{"formula": "tetragonal Zr3CN2", "sg": "I4/mmm", "xc": "PET-OMat-S (machine-learned potential)", "polycrystalline shear modulus in the Voigt-Reuss-Hill approximation [GPa]": 149.7, "VRH Young's modulus [GPa]": 369.8, "elastic stiffness coefficient c11 [GPa]": 427.5, "elastic stiffness coefficient c12 [GPa]": 163.0, "elastic stiffness coefficient c13 [GPa]": 111.3, "elastic stiffness coefficient c33 [GPa]": 466.2}
{"formula": "RhNiAl2", "sg": "P4/mmm", "xc": "PET-OMAD-S (machine-learned potential)", "polycrystalline shear modulus in the Voigt-Reuss-Hill approximation [GPa]": 72.31, "VRH Young's modulus [GPa]": 190.4, "elastic stiffness coefficient c11 [GPa]": 245.1, "elastic stiffness coefficient c12 [GPa]": 119.5, "elastic stiffness coefficient c13 [GPa]": 155.9, "elastic stiffness coefficient c33 [GPa]": 202.2}
{"formula": "zircon (ZrSiO4)", "case": "under 5 GPa", "xc": "DFT-PBEsol", "polycrystalline shear modulus in the Voigt-Reuss-Hill approximation [GPa]": 105.1, "VRH Young's modulus [GPa]": 275.8, "elastic stiffness coefficient c11 [GPa]": 450.2, "elastic stiffness coefficient c12 [GPa]": 84.59, "elastic stiffness coefficient c13 [GPa]": 164.9, "experiment": "ZrSiO4 (zircon, I41/amd) at ambient pressure: shear modulus = 109 GPa (single crystal, 298 K, isotropic average, nonmetamict), Young's modulus = 195 GPa (ceramic, 298 K, monolithic, average of four samples, flexure load-deflection), C11 = 423.7 GPa (single crystal, nonmetamict), C12 = 69.7 GPa (single crystal, 298 K, nonmetamict), C13 = 154.2 GPa (single crystal, 298 K)"}
{"formula": "LiPtIn2", "sg": "Fm-3m", "xc": "PET-OMAD-S (machine-learned potential)", "polycrystalline shear modulus in the Voigt-Reuss-Hill approximation [GPa]": 27.57, "VRH Young's modulus [GPa]": 75.36, "elastic stiffness coefficient c11 [GPa]": 105.6, "elastic stiffness coefficient c12 [GPa]": 88.54, "elastic stiffness coefficient c44 [GPa]": 57.12, "Poisson's ratio (Voigt–Reuss–Hill average)": 0.367}
{"formula": "antifluorite Mg2Ge", "sg": "Fm-3m", "xc": "PET-OMAD-S (machine-learned potential)", "polycrystalline shear modulus in the Voigt-Reuss-Hill approximation [GPa]": 35.30, "VRH Young's modulus [GPa]": 85.25, "elastic stiffness coefficient c11 [GPa]": 95.55, "elastic stiffness coefficient c12 [GPa]": 25.05, "elastic stiffness coefficient c44 [GPa]": 35.34, "Poisson's ratio (Voigt–Reuss–Hill average)": 0.207, "experiment": "shear modulus = 46.8 GPa (Voigt average from measured stiffnesses), C11 = 118 GPa (single crystal, 298 K, adiabatic), C12 = 23 GPa (single crystal, 298 K, adiabatic), C44 = 46.5 GPa"}
{"formula": "otavite (CdCO3)", "xc": "PET-OMAD-S (machine-learned potential)", "polycrystalline shear modulus in the Voigt-Reuss-Hill approximation [GPa]": 35.62, "VRH Young's modulus [GPa]": 95.55, "elastic stiffness coefficient c11 [GPa]": 186.0, "elastic stiffness coefficient c12 [GPa]": 97.02, "elastic stiffness coefficient c13 [GPa]": 75.88, "elastic stiffness coefficient c33 [GPa]": 98.83}
{"formula": "TiMo3", "sg": "Cmmm", "xc": "PET-OMat-S (machine-learned potential)", "polycrystalline shear modulus in the Voigt-Reuss-Hill approximation [GPa]": 73.05, "VRH Young's modulus [GPa]": 195.8, "Poisson's ratio (Voigt–Reuss–Hill average)": 0.341, "longitudinal sound speed in the polycrystalline material [km/s]": 5.866, "isotropic aggregate V_S [km/s]": 2.884, "Debye temperature from elastic constants [K]": 383.7}
{"formula": "CsLaS2", "sg": "R-3m", "xc": "DFT-PBEsol", "polycrystalline shear modulus in the Voigt-Reuss-Hill approximation [GPa]": 21.89, "VRH Young's modulus [GPa]": 55.66, "elastic stiffness coefficient c11 [GPa]": 74.30, "elastic stiffness coefficient c12 [GPa]": 24.04, "elastic stiffness coefficient c13 [GPa]": 25.04, "elastic stiffness coefficient c33 [GPa]": 68.32}
{"formula": "NbIr3", "sg": "Pm-3m", "xc": "PET-MAD-S 1.6 (machine-learned potential)", "polycrystalline shear modulus in the Voigt-Reuss-Hill approximation [GPa]": 199.0, "VRH Young's modulus [GPa]": 479.1, "elastic stiffness coefficient c11 [GPa]": 474.7, "elastic stiffness coefficient c12 [GPa]": 167.2, "elastic stiffness coefficient c44 [GPa]": 236.4, "Poisson's ratio (Voigt–Reuss–Hill average)": 0.204}
{"formula": "TaNb2C3", "sg": "P-3m1", "xc": "PET-OMat-S (machine-learned potential)", "polycrystalline shear modulus in the Voigt-Reuss-Hill approximation [GPa]": 165.2, "VRH Young's modulus [GPa]": 417.5, "elastic stiffness coefficient c11 [GPa]": 502.5, "elastic stiffness coefficient c12 [GPa]": 171.7, "elastic stiffness coefficient c13 [GPa]": 207.3, "elastic stiffness coefficient c33 [GPa]": 468.7}
{"formula": "hexagonal HfWN2", "sg": "P-6m2", "xc": "PET-OMat-S (machine-learned potential)", "polycrystalline shear modulus in the Voigt-Reuss-Hill approximation [GPa]": 190.1, "VRH Young's modulus [GPa]": 472.7, "elastic stiffness coefficient c11 [GPa]": 561.0, "elastic stiffness coefficient c12 [GPa]": 146.6, "elastic stiffness coefficient c13 [GPa]": 185.6, "elastic stiffness coefficient c33 [GPa]": 608.5}
{"formula": "tetragonal YVO4", "sg": "I41/amd", "xc": "PET-OMAD-S (machine-learned potential)", "polycrystalline shear modulus in the Voigt-Reuss-Hill approximation [GPa]": 49.55, "VRH Young's modulus [GPa]": 132.3, "elastic stiffness coefficient c11 [GPa]": 238.6, "elastic stiffness coefficient c12 [GPa]": 49.83, "elastic stiffness coefficient c13 [GPa]": 83.84, "elastic stiffness coefficient c33 [GPa]": 306.4, "experiment": "Young's modulus = 133 GPa, C11 = 244.5 GPa (zircon, 300 K, ultrasonic), C12 = 48.9 GPa, C13 = 81.2 GPa, C33 = 313.7 GPa (zircon, 300 K, ultrasonic)"}
{"formula": "cubic diamond (C)", "case": "under 12 GPa", "xc": "DFT-PBE", "polycrystalline shear modulus in the Voigt-Reuss-Hill approximation [GPa]": 544.9, "VRH Young's modulus [GPa]": 1184, "elastic stiffness coefficient c11 [GPa]": 1113, "elastic stiffness coefficient c12 [GPa]": 158.6, "elastic stiffness coefficient c44 [GPa]": 595.5, "experiment": "C (Fd-3m) at ambient pressure: shear modulus = 535.1 GPa (single crystal, 0 K); C (diamond, Fd-3m) at ambient pressure: Young's modulus = 1000 GPa (298 K), C11 = 1077 GPa (single crystal, 298 K), C12 = 125 GPa (300 K), C44 = 576 GPa (single crystal, 298 K, adiabatic)"}
{"formula": "antifluorite Li2Se", "sg": "Fm-3m", "xc": "DFT (LDA)", "polycrystalline shear modulus in the Voigt-Reuss-Hill approximation [GPa]": 28.46, "VRH Young's modulus [GPa]": 68.56, "elastic stiffness coefficient c11 [GPa]": 73.09, "elastic stiffness coefficient c12 [GPa]": 21.45, "elastic stiffness coefficient c44 [GPa]": 30.37}
{"formula": "CuPt-ordered InP0.5As0.5", "sg": "R3m", "xc": "PET-OMAD-S (machine-learned potential)", "polycrystalline shear modulus in the Voigt-Reuss-Hill approximation [GPa]": 27.74, "VRH Young's modulus [GPa]": 71.91, "elastic stiffness coefficient c11 [GPa]": 102.9, "elastic stiffness coefficient c12 [GPa]": 40.74, "elastic stiffness coefficient c13 [GPa]": 32.98, "elastic stiffness coefficient c33 [GPa]": 109.6}
{"formula": "rock-salt CaS", "sg": "Fm-3m", "xc": "DFT-PBEsol", "polycrystalline shear modulus in the Voigt-Reuss-Hill approximation [GPa]": 42.14, "VRH Young's modulus [GPa]": 103.0, "elastic stiffness coefficient c11 [GPa]": 139.2, "elastic stiffness coefficient c12 [GPa]": 23.13, "elastic stiffness coefficient c44 [GPa]": 33.95}